Computed values

- HfVO3 [R-3, No. 148]: r2SCAN+U theoretical least direct gap 2.46 eV, theoretical band gap with spin-orbit coupling 2.39 eV
- Ce3HfO8 [C2/c, No. 15]: HSE06 theoretical least direct gap 3.44 eV
- Si6Se [I-4m2]: HSE06 theoretical least direct gap 0.78 eV, theoretical band gap with spin-orbit coupling 0.77 eV
- Tl2ZrS3 [P21/m]: HSE06 theoretical least direct gap 1.43 eV, theoretical band gap with spin-orbit coupling 1.41 eV
- VO(AsO4) [P4/n, No. 85]: HSE06 theoretical least direct gap 3.86 eV, theoretical band gap with spin-orbit coupling 3.61 eV
- KGdHfO4 [Cmcm, No. 63]: HSE06 theoretical least direct gap 5.45 eV
- CsBaVO4 [Pnma]: HSE06 theoretical least direct gap 5.65 eV
- alpha-PbO2-type SnO2 [Pbcn]: HSE06 theoretical least direct gap 3.22 eV, theoretical band gap with spin-orbit coupling 3.22 eV, density 7.07 g/cm³, energy above competing phases 19 meV/atom [experimental value: SnO2 (Pbcn): band gap = 3.74 eV (film, optical transmission); SnO2 (cassiterite, P42/mnm): density = 7 g/cm³ (synthetic)]
- LiCrHfS4 [Imma, No. 74]: HSE06 theoretical least direct gap 2.16 eV, theoretical band gap with spin-orbit coupling 2.11 eV
- MgInAsTe [P3m1, No. 156]: HSE06 theoretical least direct gap 0.60 eV, theoretical band gap with spin-orbit coupling 0.48 eV
- CsCuCl2 [I4/mcm, No. 140]: HSE06 theoretical least direct gap 4.64 eV, theoretical band gap with spin-orbit coupling 4.33 eV
- B2AsP [P-4m2]: HSE06 theoretical least direct gap 1.71 eV, theoretical band gap with spin-orbit coupling 1.56 eV
- NiMo2O7 [P21, No. 4]: r2SCAN+U theoretical least direct gap 3.49 eV
- CoTaO4 [I41md]: HSE06 theoretical least direct gap 3.57 eV
- orthorhombic BaCl2 [Pnma]: HSE06 theoretical least direct gap 6.29 eV
- CaO [P63/mmc, No. 194]: HSE06 theoretical least direct gap 4.58 eV [experimental value: CaO (phase not stated): smallest direct gap = 6.88 eV (2 K, at X)]